Calculated properties

- intermetallic Sn3Bi2 in Pn-3m, cubic, +3% uniaxial strain along [111]: GGA-PBE cell volume per atom 39 Å^3/atom
- intermetallic MoRu in P-6m2, hexagonal: vdW-DF-cx cell volume per atom 14 Å^3/atom
- CdHgTe2 in P3m1, -1.2% uniaxial strain along [1-100]: GGA-PBE cell volume per atom 36 Å^3/atom
- Ca3H2I4 in I4/mmm, at 1.5 GPa: r²SCAN cell volume per atom 36 Å^3/atom
- SrSn2As2 (strontium tin arsenide) in R-3m, rhombohedral: GGA-PBEsol cell volume per atom 27 Å^3/atom; vs expt.: volume 27.27 Å³/atom (diffraction)
- intermetallic Cr2Fe2Ni in Fmm2, orthorhombic: PET-OMat-S (machine-learned potential) cell volume per atom 11 Å^3/atom
- intermetallic ZnAl in R-3m, rhombohedral: optB88-vdW cell volume per atom 16 Å^3/atom
- rock-salt manganous sulfide: PET-OMat-S (machine-learned potential) (remark: not the ground state) cell volume per atom 15 Å^3/atom; vs expt.: volume 17.82 Å³/atom (diffraction)
- LaRu3Si2 (lanthanum ruthenium silicide) in P6/mmm, hexagonal: GGA-PBE cell volume per atom 17 Å^3/atom; vs expt.: LaRu3Si2 (P63/m): volume 16.55 Å³/atom (diffraction)
- NbTiCSi in P4/mmm, tetragonal: MACE-MPA-0 (machine-learned potential) cell volume per atom 13 Å^3/atom
- La3AlB (lanthanum aluminum boride) in Pm-3m, cubic: GGA-PBE cell volume per atom 30 Å^3/atom
- L10 PdZn in P4/mmm, tetragonal, +0.8% uniaxial strain along [001]: GGA-PBEsol cell volume per atom 14 Å^3/atom; vs expt.: unstrained PdZn (P4/mmm): volume 14.06 Å³/atom (diffraction)
- WMoSe4 in P-6m2: GFN1-xTB (tight binding) cell volume per atom 19 Å^3/atom
- NiAs-type nickel bismuthide, -2% uniaxial strain along [0001]: r2SCAN+SOC cell volume per atom 19 Å^3/atom
- PdNiGe2 (palladium nickel germanide) in P21/m, monoclinic: GGA-PBE cell volume per atom 15 Å^3/atom
- α-titanium, -0.5% biaxial strain in the (0001) plane: GFN1-xTB (tight binding) cell volume per atom 18 Å^3/atom; vs expt.: unstrained Ti (P63/mmc): volume 17.66 Å³/atom (diffraction)